Calculated properties

crystal & symmetry & system & experiment & theory & remark & result \\
\hline
TiPdSi & P6$_3$mc, No. 186 & - & - & PBEsol & - & bulk modulus K 163 GPa \\
BaIr$_2$O$_6$ & P$\bar{3}$1m, No. 162 & - & - & PET-OMat-S (machine-learned potential) & - & bulk modulus K 88 GPa \\
MgV2O6 & C2/m & -2.4% biaxial strain in the (010) plane, other dimensions held & unstrained MgV2O6 (C2/m): highest zone-centre phonon = 925 cm⁻¹ (powder, Raman) & r²SCAN & without LO-TO splitting & top zone-centre optical mode 1020 1/cm \\
B$_2$NP & Pmn2$_1$, No. 31 & +3.6% shear strain between [100] and [010] & - & r²SCAN & - & ΔE vs. the undeformed cell 7.407 meV/atom; shearing stress (τ) 7.598 GPa \\
Ga2Al2As3Sb & Cmm2 & - & - & PBEsol & - & lowest zone-center optical phonon frequency (negative if imaginary) 63.10 1/cm \\
HfSnPtSe$_6$ & R3, No. 146 & +2.4% biaxial strain in the (0001) plane & - & r2SCAN+D3(BJ) & - & lattice parameter a 6.629 angstrom; unit-cell parameter c 18.02 angstrom; D$_{calc}$ 7.018 g/cm^3; mean nearest-neighbour distance 2.579 angstrom; min. Pt–1NN distance 2.539 angstrom; maximum distance from Pt to its first-shell neighbors 2.540 angstrom \\
ZrTiZnGa & I-4m2 & - & - & r²SCAN & - & mean atomic volume 16.9 Å³ per atom \\
Cu2Ga4As2Se3S & C2 & - & - & r²SCAN & - & D$_{calc}$ 5.288 g/cm^3; mean nearest-neighbour distance 2.372 angstrom; lattice parameter a 5.560 angstrom; cell length b 16.75 angstrom; unit-cell parameter c 5.561 angstrom; angle between the a and c axes of the conventional cell 90.25 degrees \\
PdPtNi$_2$GeSi & P4mm, No. 99 & -2.4% uniaxial strain along [110] & - & rVV10 & - & mean atomic volume 13.7 Å³ per atom \\
ZnCd$_2$Al$_3$Bi$_3$Te$_3$ & Cm, No. 8 & - & - & PBEsol & without LO-TO splitting & top zone-centre optical mode 295 1/cm \\
calcium zinc oxysulfide (CaZnOS) & P6$_3$mc, No. 186 & -1.5% uniaxial strain along [11-20] & - & r²SCAN & - & average transverse strain 0.467 % \\
Ca4CdCuO6 & C2/m & - & - & r²SCAN & - & formation enthalpy -2.35 eV atom⁻¹ \\
K2GaYO4 & P2/m & - & - & HISS+SOC & - & m$_e$* 0.37 m_0 \\
Si$_2$ClF$_5$ & I4mm, No. 107 & - & - & SevenNet-0 (machine-learned potential) & doubtful: it relaxed to a cell whose proportions differ from the given one's by over 8% & formation enthalpy -2.28 eV atom⁻¹ \\
Na$_2$HgSnSe$_3$S & P1, No. 1 & - & - & HSE06 & doubtful: it includes the strain energy of another functional's geometry & excess enthalpy over a mechanical mixture of I$\bar{4}$ Na$_2$HgSnSe$_4$ and I$\bar{4}$ Na$_2$HgSnS$_4$ 1.237 meV/atom \\
SnGeO$_4$ & I$\bar{4}$m2, No. 119 & +1% biaxial strain in the (001) plane & - & HSE06 & - & calculated band gap E$_g$ 3.11 eV \\
TaMoSiC$_3$ & P3m1, No. 156 & - & - & HSE06 & - & mean atomic volume 12.3 Å³ per atom \\
VMoSe$_4$ & P$\bar{6}$m2, No. 187 & - & - & LDA & without LO-TO splitting & top zone-centre optical mode 347 1/cm \\
elemental sulfur (S) & Cmcm, No. 63 & at 6 GPa & S (orthorhombic (rhombic), Fddd) at ambient pressure: highest zone-centre phonon = 473 cm⁻¹ (polycrystal, 300 K, Raman-active Ag internal mode, Raman scattering) & HSE06+D3 & without LO-TO splitting & top zone-centre optical mode 788 1/cm \\
HfZrLi$_2$ & P4mm, No. 99 & on the lattice of HfZrAg2 & - & rev-vdW-DF2 & - & N(E) within ~0.2 eV of E$_F$ 0.756 states/eV per atom; mean Fermi velocity ⟨v$_F$⟩ 3.562 10⁵ m/s \\
In3Ga2AlSb6 & C222 & - & - & PBEsol & without LO-TO splitting & top zone-centre optical mode 297 1/cm \\
antiperovskite Ca$_3$SnO & - & +0.75% biaxial strain in the (111) plane & - & PBEsol & - & lowest zone-center optical phonon frequency (negative if imaginary) 111.0 1/cm \\
BaSnSSe & Pmm2 & on the lattice of SrSnSSe & - & LDA & - & calculated band gap E$_g$ 0.34 eV \\
Zn5Se3Te2 & Imm2 & - & - & SevenNet-0+D3(BJ) (machine-learned potential) & - & bulk modulus K 58 GPa \\